LaMgCoGe2 (No. 119)
functional: DFT (r2SCAN)
EFG V_zz (Ge): 10.4 ×10²¹ V/m²
η_Q(Ge): 0.29
magnitude of e²qQ/h at the Ge site: 49.1 MHz
highest Ge NQR frequency: 8.13 MHz

WMnB (No. 62)
functional: r2SCAN+SOC
orbital moment μ_L of W for b-axis magnetisation: -0.002 Bohr magnetons
orbital moment μ_L of B for b-axis magnetisation: -0.003 Bohr magnetons
B orbital magnetic moment (spin quantization axis along c): -0.003 Bohr magnetons

CaCu2O4 (No. 88), Ca_i center, at the chemical potentials of the host's decomposition phases
functional: r2SCAN with HSE06 band edges
formation energy at the VBM for charge state +2: 1.88 eV

NbCo (No. 63)
functional: r2SCAN+SOC
MCA constant: 0.062 MJ/m³
magnetocrystalline anisotropy energy: 0.011 meV per magnetic atom

KPbMnCl6 (No. 15)
functional: r2SCAN+SOC
m_L(Mn) with the spin axis along [1 0 −0.43]: -0.007 Bohr magnetons
m_L(Mn) with the spin axis along [1 0 0.78]: 0.004 Bohr magnetons

Fr2NiCrS4 (No. 2)
functional: DFT (r2SCAN)
Weiss temperature: -203 K

Y3RhIr2Zn3 (P-62m)
functional: DFT (r2SCAN)
EFG V_zz (Ir): 21.1 ×10²¹ V/m²
η_Q(Ir): 0.00

Mg3Rh2AuIn3 (No. 189), 197Au Mössbauer effect
functional: DFT (r2SCAN)
Au Mössbauer ΔE_Q: 2.18 mm/s
EFG V_zz (Au): 20.6 ×10²¹ V/m²
η_Q(Au): 0.00

OsSbS (P21/c)
functional: DFT (r2SCAN)
EFG V_zz (Os): -13.6 ×10²¹ V/m²
η_Q(Os): 0.05
magnitude of e²qQ/h at the Os site: 283 MHz
highest Os NQR frequency: 141 MHz

Sr2LaGaO5 (Fmmm), Sr on La's site, in the growth that favours it most
functional: r2SCAN with HSE06 band edges
formation energy at the VBM for charge state 0: 0.48 eV

Ca5In2Sb (I4/mcm)
functional: DFT (r2SCAN)
5s orbital population per In atom (occupied states): 1.5
In 5s-band center vs. E_F (occupied states): -5.25 eV
5p orbital population per In atom (occupied states): 3.4
In 5p-band center vs. E_F (occupied states): -1.16 eV
5s orbital population per Sb atom (occupied states): 1.8
Sb 5s-band center vs. E_F (occupied states): -9.10 eV

RbFeOsP2 (No. 119), 189Os Mössbauer effect
functional: DFT (r2SCAN)
Os IS (vs. 189Ir source): -0.21 mm/s
e²qQ for Os: 9.87 mm/s
EFG V_zz (Os): 13.9 ×10²¹ V/m²
η_Q(Os): 0.00

TlAuI6 (P-1)
functional: r2SCAN+rVV10
EFG V_zz (Au): 9.53 ×10²¹ V/m²
η_Q(Au): 0.43
magnitude of e²qQ/h at the Au site: 126 MHz
highest Au NQR frequency: 65.0 MHz

BaMn(PO4)2 (C2/m)
functional: r2SCAN+SOC
m_L(Mn) with the spin axis along [−0.37 0.07 1]: -0.016 Bohr magnetons
Mn orbital moment for magnetization along [2 −1 1]: -0.017 Bohr magnetons

orthorhombic Y3TaO7(110)/cubic PbS(111) heterojunction
functional: r2SCAN+rVV10 with HSE06 band edges
remark: this method missed its lab check
CBM of Y3TaO7 relative to PbS: 1.83 eV

B33 ZrAl, neutral Vac_Zr center, Zr-rich growth conditions
functional: DFT (r2SCAN)
remark: ends as Al on Zr's site beside a vacancy of Al
ΔE_f: 3.11 eV

CaGeO3 (calcium metagermanate) (No. 88), Sb_Ge center, defect on 8d at 0, 0, 0.5, under the growth conditions where it forms most easily
functional: r2SCAN with HSE06 band edges
formation energy at the VBM for charge state +1: -2.61 eV
formation energy at the VBM for charge state -1: 5.16 eV

LaScTeO6 (No. 163), electrons as charge carriers
functional: HSE06+SOC
Seebeck coefficient (1e+18 cm⁻³ doping, 600 K): -651 μV/K
Seebeck coefficient (1e+19 cm⁻³ doping, 600 K): -455 μV/K
Seebeck coefficient (1e+20 cm⁻³ doping, 600 K): -273 μV/K
Seebeck coefficient (1e+21 cm⁻³ doping, 600 K): -134 μV/K

film of In(101) on VC(110)
functional: r2SCAN+rVV10
work of separation: 2.21 J m⁻²
W_adh (upper limit 2 × metal surface energy): 1.03 J m⁻²
equilibrium contact angle: 0 degrees

ScInO3 (No. 194), holes
functional: HSE06+SOC
Seebeck coefficient (1e+18 cm⁻³ doping, 900 K): 914 μV/K
Seebeck coefficient (1e+19 cm⁻³ doping, 900 K): 715 μV/K
Seebeck coefficient (1e+20 cm⁻³ doping, 900 K): 517 μV/K
Seebeck coefficient (1e+21 cm⁻³ doping, 900 K): 319 μV/K

antiperovskite Mg3BiN, Bi_i center
functional: hybrid DFT (HSE06)
remark: further charges may be stable
(3+/+) charge transition level above the VBM: 0.11 eV
(3+/+) charge transition level below the CBM: 1.15 eV
(+/0) charge transition level above the VBM: 0.37 eV
(+/0) charge transition level below the CBM: 0.89 eV
(0/-) charge transition level above the VBM: 0.50 eV
(0/-) charge transition level below the CBM: 0.76 eV

Ba2RhAu3In4 (P-4m2)
functional: DFT (r2SCAN)
η_Q(Ba): 0.00

Mg2Pt5Au (No. 55)
functional: DFT (r2SCAN)
magnitude of e²qQ/h at the Au site: 164 MHz
highest Au NQR frequency: 82.1 MHz

K3Cu3Th2S7 (No. 63), using the r²SCAN-relaxed structure
functional: G0W0 from r2SCAN, plus r2SCAN's shift by spin-orbit coupling
calculated minimum direct band gap: 2.66 eV
measured: optical gap = 2.49 eV (at an unstated temperature, by optical spectroscopy)

Sr3AuSn3Bi2 (P-62m), 197Au Mössbauer spectrum
functional: r2SCAN+rVV10
Au Mössbauer ΔE_Q: -0.51 mm/s
EFG V_zz (Au): -4.84 ×10²¹ V/m²
η_Q(Au): 0.00

Mg2CrV3S8 (No. 166)
functional: r2SCAN+SOC
MCA constant: 0.18 MJ/m³
magnetocrystalline anisotropy energy: 0.076 meV per magnetic atom
μ₀H_a: 1.2 T
magnetic hardness parameter κ: 1.22
BH_max limit: 30 kJ/m³

Ta2Ir2GaSb (I-42d)
functional: DFT (r2SCAN)
EFG V_zz (Ir): -11.4 ×10²¹ V/m²
η_Q(Ir): 0.90

Sc2HfVO6 (No. 146)
functional: r2SCAN+SOC
m_L(V) with the spin axis along [0.84 0.70 1]: -0.031 Bohr magnetons
m_L(V) with the spin axis along [−0.26 1 −0.02]: -0.028 Bohr magnetons

Li8OsO6 (No. 2)
functional: r2SCAN shifted to the HSE06 gap
α_dir(589 nm): 4.1 per μm

CaLaY2 (No. 166)
functional: DFT (r2SCAN)
EFG V_zz (La): -1.98 ×10²¹ V/m²
η_Q(La): 0.00

SnGeTe2 (R3m), F on Te's site, site 3a at 0 0 0.78
functional: hybrid DFT (HSE06)
remark: further charges may be stable
(+/-) charge transition level above the VBM: 0.02 eV
(+/-) charge transition level below the CBM: 0.26 eV

Pm-3m KMgF3(110) on I4/mmm Bi2O2Te(103)
functional: r2SCAN+rVV10 with HSE06 band edges
CBM of KMgF3 relative to Bi2O2Te: 4.14 eV